Simulation summary

We ran hybrid DFT (HSE06) on MnS (P42/mnm) (at 10 GPa) and found that its largest atomic spin magnetic moment is 3.835 μ_B. When MnS (Fm-3m) at ambient pressure is measured, the ordered moment is 4.54 μB (powder, for Mn, 4.2 K, neutron diffraction).